Calculated properties

crystal  space group  case  theory  remark  result  experiment
Au₃Ag₃Sn₂  #38  -3.6% biaxial strain parallel to (001)  DFT (LDA)  -  density of states within about 0.2 eV of the Fermi level 0.243 states/eV per atom; mean in-plane stress, positive in tension -4.244 GPa  -
ordered Hf₀.₅Ti₀.₅N  #123  at p = 5 GPa  DFT-PBEsol  -  density of states within about 0.2 eV of the Fermi level 0.383 states/eV per atom; mean Fermi velocity 7.825 10⁵ m/s  -
ScNbSn₄  #22  +2% biaxial strain parallel to (010)  revPBE  -  density of states within about 0.2 eV of the Fermi level 0.520 states/eV per atom; energy relative to the unstrained cell 12.15 meV/atom; mean in-plane stress, positive in tension 3.835 GPa  -
TiW2Si2C5  R3m  -  vdW-DF2  -  density of states within about 0.2 eV of the Fermi level 0.454 states/eV per atom  -
iron(II) sulfide (FeS)  -  2D sheet, -0.75% in-plane uniaxial strain perpendicular to the shortest lattice vector  DFT-PBEsol  -  density of states within about 0.2 eV of the Fermi level 0.507 states/eV per atom; energy relative to the unstrained cell 0.253 meV/atom; uniaxial stress, positive in tension -0.295 N/m  -
VCrS₄  #187  at the lattice parameters of MoCrS₄  rVV10  -  density of states within about 0.2 eV of the Fermi level 0.256 states/eV per atom; spin polarisation near the Fermi level -35.15 %; largest spin moment on one atom 0.706 μB  -
HfNb  R-3m  -  DFT (LDA)  -  density of states within about 0.2 eV of the Fermi level 1.482 states/eV per atom; mean Fermi velocity 4.794 10⁵ m/s  -
TlGaPAs  #156  uniaxial strain ∥ [0001]: +2%, transverse dimensions constant  DFT-PBEsol  doubtful  density of states within about 0.2 eV of the Fermi level 0.053 states/eV per atom  -
ZrMoC₂  #166  -  optB88-vdW  -  density of states within about 0.2 eV of the Fermi level 0.331 states/eV per atom; mean Fermi velocity 4.862 10⁵ m/s  -
Cs₂SBrF₆  #225  -  DFT (r2SCAN)  -  density of states within about 0.2 eV of the Fermi level 0.414 states/eV per atom  -
bcc copper  -  -  revPBE  -  density of states within about 0.2 eV of the Fermi level 0.299 states/eV per atom; mean Fermi velocity 11.17 10⁵ m/s  -
TiTaTe₄  #164  -4.5% uniaxial deformation along [11-20]  PBE+D3(BJ)  -  density of states within about 0.2 eV of the Fermi level 0.630 states/eV per atom; energy relative to the unstrained cell 15.21 meV/atom; uniaxial stress, positive in tension -4.009 GPa  -
AgCu₂Al  #216  at p = 6 GPa  DFT-PBEsol  -  density of states within about 0.2 eV of the Fermi level 0.257 states/eV per atom; mean Fermi velocity 12.52 10⁵ m/s  -
SrMn₂As₂  #164  +1% biaxial strain parallel to (0001)  DFT (LDA)  not the ground state  density of states within about 0.2 eV of the Fermi level 0.806 states/eV per atom; spin polarisation near the Fermi level -0.44 %; largest spin moment on one atom 2.202 μB  unstrained SrMn2As2 (trigonal CaAl2Si2-type, P-3m1): ordered moment 3.6 μB (for Mn, neutron diffraction)
hexagonal barium vanadium sulfide  #194  -  DFT-PBE  -  density of states within about 0.2 eV of the Fermi level 0.660 states/eV per atom; spin polarisation near the Fermi level 81.68 %; largest spin moment on one atom 0.777 μB  -
CuInO2  R3m  -  DFT-PBE  -  density of states within about 0.2 eV of the Fermi level 0.402 states/eV per atom; mean Fermi velocity 1.845 10⁵ m/s  -
Ti₄CrFe₂Pt  #160  -  DFT-PBE  doubtful  density of states within about 0.2 eV of the Fermi level 0.337 states/eV per atom  -
In₂P₃  #12  at the lattice parameters of Au₂P₃  TPSS  -  density of states within about 0.2 eV of the Fermi level 0.383 states/eV per atom  -
CuSnF₆  #148  -  DFT (LDA)  -  density of states within about 0.2 eV of the Fermi level 0.528 states/eV per atom; spin polarisation near the Fermi level -100 %; largest spin moment on one atom 0.757 μB  -
B2 MgY  -  -  rSCAN  -  density of states within about 0.2 eV of the Fermi level 1.185 states/eV per atom; mean Fermi velocity 3.422 10⁵ m/s  -
ordered Zr₀.₂Hf₀.₈N  #71  -  SCAN  -  density of states within about 0.2 eV of the Fermi level 0.283 states/eV per atom  -
WNbTe4  P-6m2  -  PW91  -  density of states within about 0.2 eV of the Fermi level 0.574 states/eV per atom  -
Fe₃AlSi  #221  -  DFT-PBE  doubtful  density of states within about 0.2 eV of the Fermi level 0.597 states/eV per atom; spin polarisation near the Fermi level 0.58 %  -
Ru4GeSn  P-6m2  -  DFT-PBE  -  density of states within about 0.2 eV of the Fermi level 1.377 states/eV per atom; spin polarisation near the Fermi level -32.75 %; largest spin moment on one atom 0.597 μB  -
TlGaBi₂  #123  at p = 3 GPa  DFT (LDA)  doubtful  density of states within about 0.2 eV of the Fermi level 0.437 states/eV per atom  -
Y₂MnCrO₆  #187  -  DFT (r2SCAN)  -  density of states within about 0.2 eV of the Fermi level 0.130 states/eV per atom; spin polarisation near the Fermi level 100 %; largest spin moment on one atom 3.188 μB  -
VSi₃C₄  #156  -  vdW-DF2  -  density of states within about 0.2 eV of the Fermi level 0.236 states/eV per atom; spin polarisation near the Fermi level -15.87 %; largest spin moment on one atom 0.673 μB  -
Fe₂Co₂PtNi₃  #25  -2.4% uniaxial deformation along [100]  DFT-PBE  -  density of states within about 0.2 eV of the Fermi level 0.757 states/eV per atom; spin polarisation near the Fermi level -58.05 %; largest spin moment on one atom 2.965 μB; energy relative to the unstrained cell 3.270 meV/atom; uniaxial stress, positive in tension -3.414 GPa  -
Pt₃PdGeSi₃  #6  +4.5% biaxial strain parallel to (100)  PW91  -  density of states within about 0.2 eV of the Fermi level 0.348 states/eV per atom  -
ordered Hf₀.₂Ti₀.₈N  #71  -  DFT-PBEsol  -  density of states within about 0.2 eV of the Fermi level 0.412 states/eV per atom  -
Ge3Sn  R3m  -  LAK  -  density of states within about 0.2 eV of the Fermi level 0.014 states/eV per atom  -
MoNbCN  #160  at p = 12 GPa  PW91  -  density of states within about 0.2 eV of the Fermi level 0.386 states/eV per atom; mean Fermi velocity 5.340 10⁵ m/s  -